When FeGe2 (I4/mcm, no. 140) (at a pressure of 3 GPa) is calculated with AM05, the total magnetic moment per atom is 0.4 μ_B/atom.
In experiments on unstrained FeNi (alloy, Fm-3m), the saturation moment per atom is 1.64 μB (magnetic induction). When tetrataenite (FeNi) ((110) plane strained biaxially by +0.5%) is calculated with DFT-PBEsol, the total magnetic moment per atom is 1.6 μ_B/atom.
When B19 TiAu (Pmma) (+1% biaxial strain in the (001) plane) is calculated with rVV10, the total magnetic moment per atom is 0.5 μ_B/atom.
We ran DFT-PBEsol on GaFe2B2 (P2/m, no. 10) (remark: doubtful: it relaxed to a cell whose proportions differ from the given one's by over 8%) and found that its total magnetic moment per atom is 0.5 μ_B/atom.
When Co3Pt2 (R-3m, no. 166) is calculated with DFT (r2SCAN), the total magnetic moment per atom is 1.3 μ_B/atom.
When orthorhombic CuGeO3 (Pmma) is calculated with hybrid DFT (HSE06) (remark: not the ground state), the total magnetic moment per atom is 0.2 μ_B/atom.
When Al2Fe7 (P-3m1, no. 164) ((0001) plane strained biaxially by +2.4%) is calculated with DFT (r2SCAN), the total magnetic moment per atom is 2.0 μ_B/atom.
When PbCoFeTa (F-43m, no. 216) is calculated with DFT-PBEsol, the total magnetic moment per atom is 0.5 μ_B/atom.
We ran optB88-vdW on VMoSSe3 (P3m1) (on the lattice of NbMoSSe3) and found that its total magnetic moment per atom is 0.2 μ_B/atom.
When InMnAgS3 (P1, no. 1) ((001) plane strained biaxially by -1%) is calculated with DFT (r2SCAN), the total magnetic moment per atom is 0.0 μ_B/atom.
As measured, unstrained SnNiCoMn (F-43m) has a saturation moment per atom of 1.2 μB (5 K, magnetisation isotherm to 50 kOe). We ran hybrid DFT (HSE06) on quaternary Heusler SnNiCoMn ((001) plane strained biaxially by -0.5%) and found that its total magnetic moment per atom is 1.5 μ_B/atom.
When Al3RuFe2 (P4/mmm, no. 123) is calculated with DFT-PBEsol, the total magnetic moment per atom is 0.3 μ_B/atom.
We ran DFT (r2SCAN) on MnBaSO (P2_1/m, no. 11) (constrained to the BaCoSO lattice) and found that its total magnetic moment per atom is 0.0 μ_B/atom.
When Zr2Co2Ag (C2/m) is calculated with DFT-PBEsol (remark: doubtful: two programs disagree under PBEsol), the total magnetic moment per atom is 0.1 μ_B/atom.
We ran WC on L12 InNi3 (uniaxial strain ε = -1.2% along [001]) and found that its total magnetic moment per atom is 0.2 μ_B/atom.
When MnCoTe (F-43m) (+3% uniaxial strain along [111]) is calculated with DFT-PBEsol, the total magnetic moment per atom is 1.3 μ_B/atom.